First-principles data

Within r2SCAN, Co$_{3}$Li$_{4}$H$_{12}$ (Im$\bar{3}$m) is found to have a volume per atom of 6.7 Å³/atom.

Within r²SCAN+rVV10, KMo2O4 (P-1) is found to have a volume per atom of 13.3 Å³/atom.

Within r2SCAN, LaSr$_{3}$P$_{3}$ (Pm$\bar{3}$m) is found to have a volume per atom of 32.6 Å³/atom.

Cu$_{4}$KAs$_{2}$ (R$\bar{3}$m) was studied in PBE, where its volume per atom equals 18.5 Å³/atom.

Within r2SCAN, NaPd2Tl (P63/mmc) is found to have a volume per atom of 19.8 Å³/atom.

YLiBr$_{2}$ (P6$_{3}$/mmc) was studied in HSEsol, where its volume per atom equals 21.9 Å³/atom.

When TlDy (Pm-3m) is measured, the volume is 26.22 Å³/atom (diffraction). Within PBE, TlDy (Pm$\bar{3}$m) is found to have a volume per atom of 27.4 Å³/atom.

Fe$_{2}$NaCsO$_{4}$ (P2$_{1}$) was studied in r2SCAN, where its volume per atom equals 16.4 Å³/atom.

Within PBE, Lu2Sc2Hf3O12 (P-1) is found to have a volume per atom of 12.4 Å³/atom.

When RbIO3 (Pm-3m) is measured, the volume is 18.47 Å³/atom (diffraction). Within PBE, RbIO$_{3}$ (R3m) is found to have a volume per atom of 20.0 Å³/atom.

NbHfN$_{2}$ (P4/mmm) (ISPIN = 1) was studied in r2SCAN, where its volume per atom equals 11.2 Å³/atom.

Within r2SCAN, CaFe2N3 (Cmc21) is found to have a volume per atom of 12.5 Å³/atom.

As measured, TiAsTe (Immm) has a volume of 20.00 Å³/atom (153 K, diffraction). TiAsTe (Immm) was studied in PBE, where its volume per atom equals 20.5 Å³/atom.

Within r²SCAN+U, Cs2Co2O5 (P1) is found to have a volume per atom of 21.2 Å³/atom.

Within r2SCAN, Au$_{7}$Nb$_{5}$ (P$\bar{6}$m2) is found to have a volume per atom of 17.4 Å³/atom.

MnUOTe (P4/nmm) was studied in r²SCAN+rVV10, where its volume per atom equals 18.8 Å³/atom.